DFT results

crystal	symmetry	system	theory	volume [Å³/atom]	expt.
CuGaAsBr	I2₁2₁2₁	-1.5% uniaxial strain parallel to [100]	DFT (PBE)	25	-
paraelectric hexagonal YGaO₃	-	under 3 GPa pressure	DFT (PBEsol)	12	-
In₂GaAlSb₄	R3m	-1.5% uniaxial strain parallel to [112̄0]	r2SCAN meta-GGA	32	-
Sr₂BiNbO₆	Pmm2	-	MACE-MPA-0 (machine-learned potential)	18	-
thortveitite-type In2Ge2O7	C2/m	at 10 GPa	PET-OMAD-S (machine-learned potential)	12	In2Ge2O7 (C2/m) at ambient pressure: volume = 12.73 Å³/atom (300 K, diffraction)
VTaCSi	R3m	(0001) in-plane biaxial strain of +2.4%	AM05	13	-
CuAl3	P63/mmc	-	DFT (PBEsol)	15	-
Mn₆ZnGeC₂	P4/mmm	+1.5% uniaxial strain parallel to [001]	SevenNet-l3i5 (machine-learned potential)	11	-
L10 NiCu	-	(001) in-plane biaxial strain of -1.6%	r2SCAN meta-GGA	11	-
MnFe₂CoB₂	Cm	-	SevenNet-0 (machine-learned potential)	9	-
Pt₂Si₃	P6₃/mmc	-	r2SCAN meta-GGA	16	-
HfNb₃Si₄	Pmm2	-	PET-OMAD-S (machine-learned potential)	16	-
Pb₂AsTaO₆	Amm2	-2% uniaxial strain parallel to [001]	PET-OMAD-S (machine-learned potential)	14	-
AlB₅N₄As₂	P3m1	-	GFN1-xTB (tight binding)	11	-
CdCl₂	R3̄m	-	DFT-LDA	23	volume = 24.94 Å³/atom (diffraction)
In4PAs2Sb	R3m	+1% biaxial strain in the (0001) plane	GFN1-xTB (tight binding)	29	-